First-principles data

According to RPBE, FeRu3(0001) surface (P63/mmc) (d_slab = 10.4 Å) (remark: doubtful: it includes the strain energy of another functional's geometry) has a surface energy of 2.53 J/m².
At the PBEsol level, FePTa(010) surface (Pnma) (d_slab = 7.1 Å) shows a work function of 4.67 eV.
At the PBE+D3 level, a neutral V_As center (site 4 of 5) in AlAs5In4 (Cm) (30 atoms per supercell) (remark: doubtful: the moment doesn't fit the electron count, so bands are partly filled on this k-mesh) shows a net spin moment of the cell of 0.514 μB and a largest spin moment on one atom of 0.106 μB.
At the PBEsol level, CoNiSi2(010) surface (Pmn21) (d_slab = 5.1 Å) shows a calculated band gap of 0.00 eV.
At the WC level, the (001) facet of periclase (magnesia) (d_slab = 6.3 Å) shows an ionization energy of 5.23 eV. In experiments on MgO (Fm-3m), the ionisation energy is 6.7 eV (MIES).
According to PET-OMat-S (machine-learned potential), wurtzite cadmium(II) sulfide has a volume of 26.2 Å³ per atom. As measured, it has a volume of 25.12 Å³/atom (diffraction).
At the LDA level, a Fe_Ru center in ruthenium metal (Ru) (Fm-3m) (site fraction 1/27) (remark: doubtful: it includes the strain energy of another functional's geometry) shows a substitution energy of 0.21 eV.
At the revPBE level, a 2D form of aluminium nitride (AlN) shows an ionization energy of 5.37 eV.
At the PBE level, a Mn_Li center in lithium hydride (LiH) (R-3m) (-2.4% (111) epitaxial strain, dopant fraction 1/16) shows a calculated widest gap near the Fermi level of 1.730 eV and a calculated gap between filled and empty levels of 0.643 eV.
According to PBEsol, an Au_Pd center in PdTh (Pnma) (site fraction 1/16) has a substitution energy of 0.21 eV.
According to PBEsol, MoPt2-type Pt2V(001) surface (d_slab = 16.8 Å) (remark: doubtful: it includes the strain energy of another functional's geometry) has a surface energy of 2.65 J/m².
According to PBE+D3(BJ), a neutral V_Ga center in CaGa2 (P63/mmc) (24 atoms per supercell) has a density of states within about 0.4 eV of the Fermi level of 0.305 states/eV per atom.